GGA-PBEsol run on α-quartz GeO₂, (0001) facet, 7.6 Å thick finished: valence band maximum below the vacuum level = 8.25 eV
GGA-PBEsol run on Y₂CO in R3̄m, no. 166, (101̄0) facet, 4.0 Å thick finished: γ_surf = 1.81 J m⁻²
r²SCAN run on Fe in Fm3̄m, no. 225 (remark: doubtful) finished: volume = 9.9 Å^3/atom [experimental value: volume = 11.58 Å³/atom (diffraction)]
GGA-PBEsol run on Sc2AlN3 in I4/mmm, neutral Sc vacancy, 30-atom cell, from the pure elements (remark: doubtful: it includes the strain energy of another functional's geometry) finished: defect formation energy = 9.60 eV
rev-vdW-DF2 run on Ag in R-3m finished: N(E) within ~0.2 eV of E_F = 0.276 states/eV per atom, mean Fermi speed = 13.52 10⁵ m/s
GGA-PBEsol run on InNi₂Sb in Pmn2₁, no. 31, (100) facet, 3.8 Å thick finished: N(E) within ~0.2 eV of E_F = 0.761 states/eV per atom
GGA-PBE run on Al₂CO in R3m, no. 160, (112̄0) facet, 9.7 Å thick (remark: doubtful: it includes the strain energy of another functional's geometry) finished: γ_surf = 1.32 J m⁻²
PBE+D3(BJ) run on MoSSe in P3m1, no. 156, Moᵢ (q = 0) center, 36-atom supercell, referenced to the pure elements finished: defect formation energy = 3.09 eV
GLLB-SC run on SnSi₂Ge₃ in I4̄m2, no. 119, (100) facet, H-capped slab of thickness 4.1 Å finished: calculated direct gap E_g,dir = 2.219 eV
GGA-PBEsol run on BiInS3 in P21/m, (010) surface, 3.9 Å film finished: electron affinity χ = 3.83 eV
GGA-PBEsol run on ordered Si₀.₅Ge₀.₅O₂ in C222₁, no. 20 finished: ρ = 3.113 g/cm³, mean distance to the closest neighbouring atom = 1.649 Å, length of lattice vector a = 7.076 Å, lattice constant b = 7.081 Å, lattice constant c = 7.014 Å, average nearest-neighbor distance around Si (CN = 4) = 1.631 Å
DFT-LDA run on Zn5S3SeTe in Imm2, (100) surface, 5.9 Å film (remark: doubtful: it includes the strain energy of another functional's geometry) finished: γ_surf = 0.57 J m⁻²